DFT results

r2SCAN gives rhombohedral SnPbSSe (space group R3m) (uniaxial strain ∥ [11̄00]: +0.8%) (remark: doubtful: the cells may differ in a second way, such as a distortion that only some of them made, so their differences needn't come from the stated change; without LO-TO splitting) a highest Γ-point phonon frequency of 231 1/cm.
PBEsol predicts that orthorhombic Au₂TaMg (space group Pmmm) has a ΔE_f of -0.29 eV per atom.
r2SCAN predicts that Hg2Zn3S2Te3 (space group Imm2) (+2% uniaxial strain along [100]) has an energy relative to the unstrained structure of 1.963 meV/atom and a uniaxial stress (+ tensile, − compressive) of 1.147 GPa.
r2SCAN predicts that orthorhombic B₃N₂P (space group Imm2) ((100) in-plane biaxial strain of -1.5%, no out-of-plane cell relaxation) has an energy relative to the unstrained structure of 9.085 meV/atom and a mean biaxial stress (tension positive) of -12.44 GPa.
HSE06 predicts that Zr3Hf2NbN6 (space group P3m1) (on the lattice of Zr3Ti2NbN6) has an electronic DOS in a window of about ±0.4 eV centered on the Fermi energy of 0.269 states/eV per atom.
r2SCAN predicts that BAl3P2As2 (space group Pmm2) has a lowest zone-center optical phonon frequency (negative if imaginary) of 84.83 1/cm, a Tr(κ_L)/3 at room temperature of 30.05 W/m·K and a lattice thermal conductivity (κ_xx + κ_yy + κ_zz)/3 at room temperature with one isotope per element of 30.16 W/m·K.
BLYP gives monoclinic NbCuO₃ (space group C2/m) (+0.8% equibiaxial strain in (001)) a calculated bandgap energy of 1.13 eV. Experimentally, unstrained NbCuO3 (C2/m) has an optical gap of 2.0 eV (at an unstated temperature).
PET-OMat-S (machine-learned potential) predicts that tetragonal Li₂NaRbSe₂ (space group P4mm) has an elastic stiffness constant C44 of 6.27 GPa, a Hill-averaged Poisson ratio of 0.269, a longitudinal sound speed in the polycrystalline material of 3.318 km/s, a v_t (polycrystal) of 1.864 km/s and a θ_D^el of 210.0 K.